DFT results

formula & symmetry & case & theory & remark & result & measured \\
\hline
ordered Ga$_{0.5}$Al$_{0.5}$P$_{0.5}$Sb$_{0.5}$ & No. 160 & (0001) biaxial strain, ε = +2% & PBE & - & cell volume per atom 25.9 Å³ per atom & - \\
rock-salt ZrN & No. 225 & - & PBEsol & - & cell volume per atom 11.9 Å³ per atom & volume = 11.99 Å³/atom (diffraction) \\
MgZn$_{2}$O$_{3}$ & No. 156 & (0001) biaxial strain, ε = -3% & PBEsol & - & min. optical phonon freq. at Γ (imag. as negative) 48.84 1/cm & - \\
ordered W$_{0.5}$Mo$_{0.5}$O$_{3}$ & No. 11 & (001) biaxial strain, ε = +2% & rVV10 & - & directional harmonic mean hole mass ⟨1/m$_{h}$*⟩⁻¹ 1.827 m_0; strain energy per atom 7.986 meV per atom; mean biaxial stress (tension positive) 4.766 GPa & - \\
B2 NiTi & No. 221 & - & PBEsol & - & D(E) averaged from about 0.2 eV below to about 0.2 eV above E$_{F}$ 1.365 states/eV per atom; avg. Fermi velocity v$_{F}$ 3.465 10⁵ m/s & - \\
ordered AgIn$_{0.5}$Al$_{0.5}$O$_{2}$ & No. 187 & - & MACE-MPA-0+D3(BJ) (machine-learned potential) & - & stiffness matrix element C44 21.61 GPa & - \\
ZrSiO$_{4}$ & No. 216 & - & PBE & - & cell volume per atom 23.9 Å³ per atom & ZrSiO4 (I41/amd): volume = 10.88 Å³/atom (diffraction) \\
Na3BrI2 & P-3m1 & +2% biaxial strain in the (0001) plane & PBEsol & - & computed E$_{g}$^dir 3.386 eV & - \\
M'-LuTaO$_{4}$ & No. 13 & - & PBEsol & - & cell volume per atom 11.8 Å³ per atom & volume = 11.92 Å³/atom (diffraction) \\
ordered ZnTe$_{0.75}$S$_{0.25}$ & No. 215 & - & PBE & - & directional harmonic mean hole mass ⟨1/m$_{h}$*⟩⁻¹ 0.216 m_0 & - \\
ordered Zr$_{0.5}$Ti$_{0.5}$Se$_{2}$ & No. 59 & - & MACE-MPA-0 (machine-learned potential) & - & E$_{form}$ -1.11 eV/atom & - \\
NiO & No. 166 & +3% biaxial strain parallel to (11$\bar{2}$0), zero out-of-plane strain & PBEsol & - & total magnetic moment per atom 0.00 Bohr magnetons per atom & - \\
GaAl$_{6}$SbAs$_{6}$ & No. 44 & - & PBE & - & average electron effective mass 0.11 m_0 & - \\
ordered Cs$_{0.5}$Li$_{0.5}$NbO$_{3}$ & No. 123 & - & MACE-MPA-0 (machine-learned potential) & - & bulk modulus B$_{0}$ 160 GPa & - \\
cubic perovskite CaHfO3 & Pm-3m & - & PBE & doubtful & directional harmonic mean hole mass ⟨1/m$_{h}$*⟩⁻¹ 1.276 m_0 & - \\
Fe6CuNi & P4/mmm & - & EAM (force field) & - & min. optical phonon freq. at Γ (imag. as negative) 105.5 1/cm & - \\
MgW & Cmmm & - & PBEsol & - & min. optical phonon freq. at Γ (imag. as negative) 110.1 1/cm & - \\
LaYAl$_{2}$O$_{6}$ & No. 123 & (001) biaxial strain, ε = -1.5% & PBE & - & unit cell dimension a 5.256 Å; c-axis lattice parameter 3.803 Å; crystal density 5.971 g/cm^3; avg. NN distance r$_{NN}$ 2.021 Å; shortest O–neighbor distance in the first coordination shell 1.859 Å; d$_{max}$ from O to its first coordination shell 1.901 Å & - \\
cubic LaAlO3 & Pm-3m & -2% biaxial strain in the (111) plane & r2SCAN & - & cell volume per atom 10.5 Å³ per atom & unstrained LaAlO3 (Pm-3m): volume = 11.08 Å³/atom (diffraction) \\
alpha-Sn & Fd-3m & at 2 GPa & r2SCAN+D3(BJ) & - & cell volume per atom 33.3 Å³ per atom & Sn (Fd-3m) at ambient pressure: volume = 34.19 Å³/atom (diffraction) \\
PbGeO$_{2}$ & No. 8 & at a pressure of 2 GPa & HSE06@PBE & - & computed E$_{g}$^dir 2.234 eV & - \\
K3TeF & Pm-3m & +1.2% biaxial strain in the (001) plane & PBE+D3(BJ) & - & average electron effective mass 0.28 m_0 & - \\
quartz (SiO$_{2}$) & No. 154 & - & PBE & - & ΔE (vs. C2221 phase) 7.21 meV per atom & - \\
YAgTe$_{2}$ & No. 113 & uniaxial strain ∥ [110]: +1% & PBEsol & - & cell volume per atom 28.3 Å³ per atom & - \\